Computed values

Q: What does GGA-PBEsol give for Sr$_2$CaNBi [P4/mmm]?
A: The mean atomic volume is 26 Å³/atom.

Q: What does r²SCAN give for Rb$_2$Pt$_3$Se$_2$S$_2$ [Fmm2] (1 + 1 superlattice)?
A: The mean atomic volume is 27 Å³/atom.

Q: What does GGA-PBEsol give for LaGaSe$_2$ [Pmn2$_1$]?
A: The mean atomic volume is 24 Å³/atom.

Q: What does r²SCAN give for TaNiPt [Amm2] (1 + 1 superlattice)?
A: The mean atomic volume is 15 Å³/atom.

Task: estimate the r2SCAN+rVV10 result for platinum digermanide (PtGe$_2$) [Pnnm].
Answer: mean atomic volume 17 Å³/atom
As measured, PtGe2 (Pnnm) has a volume of 17.39 Å³/atom (diffraction).

Task: estimate the PET-MAD-S 1.6 (machine-learned potential) result for Ti3Al [P63/mmc].
Answer: mean atomic volume 17 Å³/atom
Experimentally, Ti3Al (P63/mmc) has a volume of 16.72 Å³/atom (300 K, diffraction).

Q: What does GGA-PBEsol give for A15 Nb3Si [Pm-3n]?
A: The mean atomic volume is 16 Å³/atom.
In the lab, Nb3Si (Pm-3m) shows a volume of 18.79 Å³/atom (diffraction).

Task: estimate the MACE-MPA-0 (machine-learned potential) result for ZnHgAs2P2 [R3m] (2 + 2 superlattice) (remark: doubtful: it relaxed to a cell whose proportions differ from the given one's by over 8%).
Answer: mean atomic volume 23 Å³/atom

Q: What does r²SCAN give for RhPt$_2$ [I4/mmm]?
A: The mean atomic volume is 15 Å³/atom.

Task: estimate the r²SCAN result for half-Heusler YbPtSb.
Answer: mean atomic volume 24 Å³/atom

Task: estimate the PET-MAD-S 1.6 (machine-learned potential) result for SrCuGaN [P4/nmm].
Answer: mean atomic volume 17 Å³/atom

Q: What does PET-MAD-S 1.6 (machine-learned potential) give for MgAgHf2Zr2Pd2 [P4mm] (3 + 3 superlattice)?
A: The mean atomic volume is 20 Å³/atom.

Task: estimate the MACE-MPA-0 (machine-learned potential) result for Nb$_2$Ir$_3$Ru$_3$ [P-6m2] (1 + 1 superlattice).
Answer: mean atomic volume 15 Å³/atom

Q: What does MACE-MPA-0 (machine-learned potential) give for Ag$_4$InGa [Amm2] (1 + 1 superlattice)?
A: The mean atomic volume is 19 Å³/atom.

Q: What does r2SCAN+SOC give for Ir$_2$Sn$_2$SeS [P-1] (4 + 4 superlattice)?
A: The mean atomic volume is 20 Å³/atom.

Q: What does GGA-PBEsol give for LaPtGaN [P4/nmm]?
A: The mean atomic volume is 17 Å³/atom.

Q: What does PET-OMat-S (machine-learned potential) give for Ti$_2$In [Cmcm]?
A: The mean atomic volume is 19 Å³/atom.

Q: What does GGA-PBEsol give for AuB$_2$ [P6/mmm]?
A: The mean atomic volume is 11 Å³/atom.
Experiment gives it a volume of 10.02 Å³/atom (diffraction).

Q: What does r2SCAN+rVV10 give for Cr$_3$Mo$_3$Ge$_2$ [R-3] (2 + 2 superlattice)?
A: The mean atomic volume is 13 Å³/atom.

Q: What does SevenNet-0 (machine-learned potential) give for Fe$_3$CuSb$_4$Te$_4$ [Pm] (remark: not the ground state; doubtful: it relaxed to a cell whose proportions differ from the given one's by over 8%)?
A: The mean atomic volume is 31 Å³/atom.

Q: What does r²SCAN give for Ag3Al [Pmmn]?
A: The mean atomic volume is 17 Å³/atom.

Q: What does MACE-MPA-0 (machine-learned potential) give for Ti4CrMoCo2 [P4/mmm] (1 + 1 superlattice)?
A: The mean atomic volume is 14 Å³/atom.

Q: What does PET-OMAD-S (machine-learned potential) give for Ta$_4$VW [Pmmm] (1 + 1 superlattice)?
A: The mean atomic volume is 17 Å³/atom.

Task: estimate the SevenNet-0 (machine-learned potential) result for TiPdAu [Cmmm] (1 + 1 superlattice).
Answer: mean atomic volume 16 Å³/atom

Q: What does HSE06 give for WCo4Pt [F-43m]?
A: The mean atomic volume is 13 Å³/atom.

Q: What does GAM give for NaLiPbGeBr$_3$Cl$_3$ [R3] (1 + 1 superlattice)?
A: The mean atomic volume is 31 Å³/atom.

Q: What does LAK give for Ni6SiGe [Fm-3m] (1 + 1 superlattice)?
A: The mean atomic volume is 11 Å³/atom.

Q: What does r²SCAN give for MgAt2 [I-42d]?
A: The mean atomic volume is 46 Å³/atom.

Task: estimate the CHGNet 0.3.0 (machine-learned potential) result for delta′-Ti2N [I41/amd].
Answer: mean atomic volume 12 Å³/atom
Measurements on it find a volume of 12.58 Å³/atom (diffraction).

Q: What does GFN1-xTB (tight binding) give for In$_2$AsP [P4/nmm] (2 + 2 superlattice)?
A: The mean atomic volume is 20 Å³/atom.

Task: estimate the HSE06 result for Rb$_2$K$_2$ZnCdPbSn [Cm] (2 + 2 superlattice).
Answer: mean atomic volume 40 Å³/atom

Task: estimate the r²SCAN result for Y$_{10}$BC [P2$_1$/m] (2 + 2 superlattice).
Answer: mean atomic volume 29 Å³/atom